First-principles data

SnIF in Pnma by r2SCAN meta-GGA → mean atomic volume 28.9 Å^3/atom
h-W2N3 (0001) by RPBE → RPBE ΔE_ads(*O) 0.13 eV
Rh3Ag/Ru(0001) at −1% strain by RPBE → d-band centroid -1.77 eV, minimum exchange energy with the second layer 0.66 eV, OH scaling-relation residual 0.04 eV
LiIr3 in Imm2 by DFT (PBE) → mean atomic volume 13.9 Å^3/atom; vs experiment: volume 13.57 Å³/atom (diffraction)
Ba3Ir4Sb4 (211) in I-43m by r2SCAN+rVV10 → surface energy 0.76 J m-2
Ti3In2N2 in P-3m1 by r2SCAN meta-GGA → mean atomic volume 14.2 Å^3/atom
Zn2SiSe4 in I-4 by r2SCAN+rVV10 → mean atomic volume 22.8 Å^3/atom
CsVTeO5 in P2_1/c by r2SCAN meta-GGA → mean atomic volume 20.6 Å^3/atom
Ba3Pb5 in Cmcm, (100) surface by DFT (PBE) → workfunction 2.51 eV
perovskite NaWO3 (110) by r2SCAN meta-GGA → workfunction 3.90 eV
Rb2CdHfO4 in P2/m by r2SCAN meta-GGA → computed energy band gap 2.82 eV
CaF2-type UN2 by HSE06 hybrid DFT → computed minimum direct band gap 1.77 eV